Simulation summary

We ran PET-OMAD-S (machine-learned potential) on GaAlAsSb in Pmc21 and found that its atomic volume is 26 Å³ per atom.
When cubic MgZnGe in F$\bar{4}$3m, cubic is calculated with r2SCAN+rVV10, the near-Fermi-level density of states (DOS, window half-width ≈ 0.2 eV) is 0.146 states/eV per atom.
We ran r2SCAN on rhombohedral InB$_4$N$_2$As$_3$ in R3m, rhombohedral and found that its volumetric mass density is 5.409 g/cm3, its average nearest-neighbor distance ⟨d$_{NN}$⟩ is 1.869 Å, its lattice constant a is 3.005 Å, its c-axis length is 48.40 Å and its B-site bond distance averaged over the first neighbor shell is 1.896 Å.
When rhombohedral GaS (gallium(II) sulfide) in R3m, rhombohedral ((0001) plane strained biaxially by +1.5%) is calculated with r2SCAN+D3(BJ), the lattice constant a is 3.630 Å, the c-axis length is 23.02 Å, the volumetric mass density is 3.859 g/cm3, the average nearest-neighbor distance ⟨d$_{NN}$⟩ is 2.342 Å, the shortest Ga–neighbor distance in the first coordination shell is 2.342 Å and the maximum distance from Ga to its first-shell neighbors is 2.435 Å. As measured, unstrained GaS (3-layer polytype, R3m) has a = 3.601, c = 23.38 Å (powder, X-ray diffraction). As measured, unstrained GaS (P63/mmc) has a density of 3.8 g/cm³.
We ran LDA on In3Ga5Sb8 in I-4m2 and found that its Voigt–Reuss–Hill shear modulus is 26.44 GPa, its Hill Young's modulus E$_H$ is 67.64 GPa, its highest Γ-point phonon frequency of the simulation cell is 210.8 cm-1, its enthalpy of mixing ΔH$_{mix}$ from the F$\bar{4}$3m end members InSb and GaSb is 17.45 meV/atom, its ν$_H$ is 0.279 and its Vickers hardness H$_V$ from an empirical formula is 3.992 GPa.
When triclinic CuHg$_2$GaTe$_3$S in P1, triclinic is calculated with PET-OMat-S (machine-learned potential), the bulk elastic modulus is 43 GPa.
We ran rev-vdW-DF2 on orthorhombic AuC$_2$N$_3$ in Cmcm, orthorhombic (remark: doubtful) and found that its hole effective mass m$_h$* harmonically averaged over directions is 0.867 m_0.
We ran PBE0-1/3 on monoclinic BaMg$_4$O$_5$ in C2/m, monoclinic and found that its theoretical smallest direct gap is 5.795 eV.
When cubic MgTiPd$_2$ in Fm$\bar{3}$m, cubic is calculated with SevenNet-0 (machine-learned potential), the longitudinal wave velocity of the polycrystalline aggregate is 4.310 km s⁻¹, the S-wave velocity of the polycrystalline material is 1.320 km s⁻¹ and the Debye temperature Θ$_D$ from the average sound velocity is 177.4 K.
We ran PET-MAD-S 1.6 (machine-learned potential) on trigonal TiNb$_3$C$_2$P$_2$ in P3m1, trigonal and found that its atomic volume is 13 Å³ per atom.
We ran BEEF-vdW on double perovskite NaLa$_2$TaO$_6$ (+1.5% shear deformation between [010] and [100]) and found that its ΔE vs. the undeformed cell is 0.518 meV/atom and its shear stress τ is 0.759 GPa.
We ran PBEsol on hexagonal ScNi$_2$Si in P6$_3$/mmc, hexagonal (remark: without LO-TO splitting) and found that its highest-frequency Γ mode without LO–TO splitting is 377 cm-1.
We ran r2SCAN on monoclinic Rb$_2$Li$_2$SnO$_4$ in C2/m, monoclinic (remark: without LO-TO splitting) and found that its highest-frequency Γ mode without LO–TO splitting is 648 cm-1.
We ran LDA on MgLaScCd in F-43m (+2% uniaxial strain along [100]) and found that its atomic volume is 25 Å³ per atom.
We ran SevenNet-0 (machine-learned potential) on tetragonal Al$_4$AsTe$_3$ in I4/mmm, tetragonal and found that its atomic volume is 24 Å³ per atom.
When ZnCN2 in R-3m is calculated with PBEsol+D3(BJ), the atomic volume is 10 Å³ per atom. Experimentally, ZnCN2 (I-42d) has a volume of 13.16 Å³/atom (293 K, diffraction).
When orthorhombic Pt$_4$AgCu$_5$ in Pmmm, orthorhombic is calculated with HSE06, the atomic volume is 14 Å³ per atom.
We ran PBEsol on tetragonal TaVTi$_4$Ga$_2$ in I4/mmm, tetragonal ((001) plane strained biaxially by -1%) (remark: without LO-TO splitting) and found that its highest-frequency Γ mode without LO–TO splitting is 279 cm-1.
We ran LDA on C15 YbCo$_2$ ((001) plane strained biaxially by +2%) (remark: 4f moments left out) and found that its near-Fermi-level density of states (DOS, window half-width ≈ 0.2 eV) is 1.411 states/eV per atom, its near-E$_F$ spin polarization is -60.13 % and its maximum atom-resolved spin moment is 0.723 μ_B.
When cubic Zn$_3$CuO$_4$ in Pm$\bar{3}$m, cubic is calculated with r2SCAN+D3(BJ), the near-Fermi-level density of states (DOS, window half-width ≈ 0.4 eV) is 0.181 states/eV per atom and the highest Γ-point phonon frequency of the simulation cell is 482.4 cm-1.
When tetragonal MgIn$_3$ in I4/mmm, tetragonal is calculated with HSE06, the atomic volume is 25 Å³ per atom.
We ran LDA on rhombohedral YZrAs$_2$ in R$\bar{3}$m, rhombohedral and found that its formation energy per atom is -1.4 eV/atom.
When tetragonal CsBaCl$_3$ in P4/mbm, tetragonal is calculated with PET-OMat-S+D3(BJ) (machine-learned potential), the bulk elastic modulus is 18 GPa.
When tetragonal BaCa$_2$SiO$_5$ in P$\bar{4}$2m, tetragonal is calculated with MACE-MPA-0 (machine-learned potential), the formation energy per atom is -3.0 eV/atom.